DFT results

crystal, space group, case, functional, remark, result, measured
L10 AuCu, P4/mmm, -, PET-OMAD-S (machine-learned potential), -, volume 14 Å³ per atom, volume 14.39 Å³/atom (diffraction)
Na2TaNbO6, R3, "neutral point defect V_Nb, 40-site supercell, all Δμ = 0 relative to the elemental phases", DFT-r2SCAN, -, defect formation energy 17.8 eV, -
Ti4InAlN2, P-6m2, "neutral point defect V_Ti (site 1 of 2), 32-atom simulation cell", DFT-PBE, -, mean outward shift of the defect site's first shell of neighbours 0.083 Å; largest shift of a host atom 0.090 Å, -
Ge5SiN8, I-4, "neutral point defect V_Ge (site 1 of 2), 28-atom simulation cell", DFT-PBE, -, net spin moment of the cell 4 μB; largest spin moment on one atom 0.770 μB, -
Sn2SSe3, Pm, "free-standing 2D crystal, 2 monolayers", PBE+D3, doubtful, ionization potential 6.4 eV, -
Si6CGe5, Pmm2, "In substituting for Si (site 2 of 4), 1 in 12", rSCAN, doubtful, net spin moment of the cell 0.010 μB; largest spin moment on one atom 0.001 μB, -
CuPt-ordered InGaP2, R3m, "(11-20) surface, 10.0 Å film", DFT (LDA), -, electron affinity 4.4 eV, -
CdI2-type GeI2, P-3m1, "sheet, 1 layer", DFT (LDA), -, electron affinity 4.1 eV, -
NaYAgIn, P4mm, -, DFT-PBE, -, energy of formation -0.2 eV per atom, -
aluminium nitride (AlN), -, free-standing 2D crystal, DFT-r2SCAN, -, ionization potential 5.6 eV, -
plumbous fluoride (PbF2), R-3m, "point defect O_F, (111)-oriented, in-plane biaxial strain of -3%, 1 of 16 sites doped", DFT-PBEsol, -, lattice constant a 4.041 Å; lattice constant c 10.51 Å; mean distance from the doped site to its 10 nearest neighbours 2.733 Å; change in volume per atom -0.709 %, -
Hf3SSe5, P3m1, "Sn substituting for Hf (site 1 of 3), 1 in 12", DFT-r2SCAN, doubtful: it includes the strain energy of another functional's geometry, substitution energy 4.1 eV, -
In4NP2As, R3m, -, DFT-PBE, -, shear modulus (Hill average) 26.13 GPa; Young's modulus (Hill average) 68.78 GPa; elastic constant C11 96.78 GPa; elastic constant C12 44.25 GPa; elastic constant C13 39.49 GPa; elastic constant C33 122.3 GPa, -
HfZrS3Te, Cm, "free-standing 2D crystal, 2 monolayers", r2SCAN+D3(BJ), doubtful, electron affinity 5.1 eV, -
(11-20)-oriented Hg5SSe2Te2 surface, R3m, 8.8 Å thick film, DFT-PBEsol, -, electron affinity 4.5 eV, -
Ta6O, C2/m, -, DFT-PBEsol, -, lattice constant a 4.849 Å; lattice constant b 9.591 Å; lattice constant c 4.845 Å, -
ferroelectric LiTaO3, R3c, "(11-20) surface, 10.4 Å film", DFT-HSE06, -, electron affinity 2.9 eV, -
AlInGa4P3As3, P1, -, PET-OMat-S (machine-learned potential), -, energy of formation -0.4 eV per atom, -
Ga2Al2As3Sb, R3m, -, DFT-PBEsol, -, elastic constant C44 33.15 GPa, -
AuIn2, -, "slab model of the (110) surface, slab thickness of about 9 Å", DFT-PBE, -, theoretical band gap 0.0 eV, -
(100)-oriented ZrTiGe2Si2 surface, C2, 6.6 Å thick film, DFT-r2SCAN, -, density of states within about 0.2 eV of the Fermi level 0.511 states/eV per atom, -
Zr2SSe3, Cm, "sheet, 1 layer", DFT (LDA), -, ionization potential 5.9 eV, -
Ba2ZrTiO6, Fm-3m, -, DFT-r2SCAN, -, energy of formation -3.5 eV per atom, -
AgCuAl2, P4mm, -, PET-OMat-S (machine-learned potential), -, volume 15 Å³ per atom, -
YTiSi, P4/nmm, -, DFT-PBE, -, lattice constant a 4.035 Å; lattice constant c 7.584 Å; density 4.435 g/cm³; mean distance to the nearest neighbour 2.790 Å; shortest distance between two atoms 2.701 Å, a = 4.029 Å (powder X-ray diffraction)
Li3CaMnN3, R-3, -, DFT-PBEsol, -, largest spin moment on one atom 1.499 μB, -
(110)-oriented half-Heusler MnNiAs surface, -, 6.0 Å thick film, DFT-r2SCAN, -, theoretical band gap 0.0 eV, -
(010)-oriented Ta3CN2 surface, Amm2, 9.1 Å thick film, rev-vdW-DF2, doubtful: it includes the strain energy of another functional's geometry, surface energy 3.6 J/m², -
caesium lead bromide (CsPbBr3), I4/mcm, -, PET-MAD-S 1.6 (machine-learned potential), -, volume 41 Å³ per atom, CsPbBr3 (Pnma): volume 39.83 Å³/atom (diffraction)
BiScSb2Se2Te4, Pm, -, DFT-PBE, -, density 5.800 g/cm³; mean distance to the nearest neighbour 2.863 Å; lattice constant a 7.354 Å; lattice constant b 4.214 Å; lattice constant c 10.98 Å; β of the conventional cell 101.2 °, -
HfZr2N3, I4/mmm, "(001) surface, 20.6 Å film", DFT (LDA), -, density of states within about 0.2 eV of the Fermi level 0.351 states/eV per atom, -
MnP, Pnma, "(100) surface, 10.4 Å film", SevenNet-0 (machine-learned potential), -, surface energy 1.9 J/m², -